Calculations on β-TeO₃ with HSE06 hybrid DFT yield a theoretical lowest direct bandgap of 3.01 eV, a theoretical Eg (with SOC) of 3.01 eV, a density ρ of 6.32 g cm⁻³ and an E_compound − E_competing phases of -15 meV/atom. Measurements on it find a band gap of 3.25 eV (VF3-type rhombohedral (phase I, beta-TeO3), powder) and a density of 5.08 g/cm³ (288 to 298 K).

With r2SCAN meta-GGA, we obtain for HgAg₂I₄ [P2₁, #4] a theoretical lowest direct bandgap of 1.67 eV. In the lab, HgAg2I4 (I-4) shows a band gap of 2.45 eV (nanostructure, diffuse reflectance).

With r2SCAN meta-GGA, we obtain for CuAlGeSiAs4 [I-4] a theoretical lowest direct bandgap of 0.75 eV.

With HSE06 hybrid DFT, we obtain for ScPb₂SbO₆ [R3, #146] a theoretical lowest direct bandgap of 4.12 eV.